Simulation summary

GGA-PBEsol run on TlBiSe2 (thallium bismuth selenide) in R-3m finished: V/N = 29.2 Å^3/atom
PW91 run on Ba2LaTaO6 in C2/m finished: V/N = 16.5 Å^3/atom
MACE-MPA-0 (machine-learned potential) run on Ta2NbMoC4 in C2/m, +1.5% (100) biaxial strain finished: V/N = 11.3 Å^3/atom
r2SCAN meta-GGA run on Cd2HgF6 in P-3m1, -1.5% biaxial strain in the (0001) plane finished: V/N = 13.4 Å^3/atom
PBE+D3(BJ) run on WNbS3Te in P-6m2, uniaxial strain ε = -1.6% along [11-20] finished: V/N = 19.1 Å^3/atom
GGA-PBEsol run on Ba2CoSe2O6Cl2 in Pnnm finished: V/N = 17.4 Å^3/atom; vs lab value: volume = 17.72 Å³/atom (293 K, diffraction)
EAM (force field) run on FePt2Ni in P4/mmm finished: V/N = 12.7 Å^3/atom
PET-MAD-S 1.6+D3(BJ) (machine-learned potential) run on TaO2H in P42/mmc, at 4.5 gigapascals finished: V/N = 13.8 Å^3/atom
GGA-PBEsol run on ordered Sn0.25Si0.25Ge0.5 in Pm finished: V/N = 24.6 Å^3/atom
PBE+D4 run on MgAuBi in P4/nmm finished: V/N = 23.9 Å^3/atom
GGA-PBEsol run on La2TiRuO6 in P4/mmm finished: V/N = 12.0 Å^3/atom
Tersoff (force field) run on ordered Si0.5Ge0.5 in P3m1 finished: V/N = 21.3 Å^3/atom
EAM (force field) run on CuPt in P-6m2 finished: V/N = 12.7 Å^3/atom
GGA-PBEsol run on RuNiSi2 in P21, uniaxial strain ε = +0.8% along [001] finished: V/N = 12.0 Å^3/atom
CHGNet 0.3.0 (machine-learned potential) run on wurtzite copper(I) chloride in P63mc finished: V/N = 19.7 Å^3/atom; vs lab value: volume = 21.25 Å³/atom (diffraction)
r2SCAN meta-GGA run on periclase (magnesium oxide) finished: V/N = 9.2 Å^3/atom; vs lab value: volume = 9.33 Å³/atom (298 K, diffraction)
DFT-LDA run on Cu2InGaO4 in C2/m, at 7.5 gigapascals finished: V/N = 11.5 Å^3/atom
MACE-MPA-0 (machine-learned potential) run on kesterite-type CZTSe finished: V/N = 23.9 Å^3/atom; vs lab value: Cu2ZnSnSe4 (I-42m): volume = 22.93 Å³/atom (diffraction)
GGA-PBEsol run on Sc2CO in P-6m2 finished: V/N = 13.8 Å^3/atom
DFT-LDA run on ordered Mg0.5Hg0.5F2 in Cmmm finished: V/N = 13.2 Å^3/atom
MACE-MPA-0 (machine-learned potential) run on Sr2RuSnO6 in C2/m, +2% biaxial strain in the (100) plane finished: V/N = 13.6 Å^3/atom
r2SCAN meta-GGA run on Ta2VC3 in C2/c finished: V/N = 10.5 Å^3/atom
GGA-PBEsol run on ordered Ge0.25Si0.75O2 in P-4, +1.6% (001) biaxial strain finished: V/N = 15.7 Å^3/atom
GGA-PBEsol run on rock-salt SnP in Fm-3m, +1.5% uniaxial strain along [001] finished: V/N = 21.2 Å^3/atom
DFT-LDA run on Se in P3121, -2% uniaxial strain along [11-20] finished: V/N = 22.7 Å^3/atom; vs lab value: unstrained Se (P3121): volume = 27.26 Å³/atom (diffraction)
GFN1-xTB (tight binding) run on ordered GaP0.5As0.5 in Pmn21 finished: V/N = 23.2 Å^3/atom
PBE+D3(BJ) run on MoSeS (molybdenum sulfide selenide) in P-6m2 finished: V/N = 18.4 Å^3/atom
PBE+D3(BJ) run on SrH4O3 in Pmc21, -0.8% (100) biaxial strain finished: V/N = 9.2 Å^3/atom
SevenNet-l3i5 (machine-learned potential) run on MnNiP in P-62m, +1.5% biaxial strain in the (0001) plane finished: V/N = 11.5 Å^3/atom
SevenNet-l3i5 (machine-learned potential) run on NbAs (niobium arsenide) in I41md, uniaxial strain ε = +3.6% along [001] finished: V/N = 18.1 Å^3/atom; vs lab value: unstrained NbAs (I41md): volume = 17.39 Å³/atom (diffraction)
GGA-PBEsol run on ZrSiCSn in P3m1 finished: V/N = 18.0 Å^3/atom
GGA-PBEsol run on GaAl3As3Sb in Ima2 finished: V/N = 24.4 Å^3/atom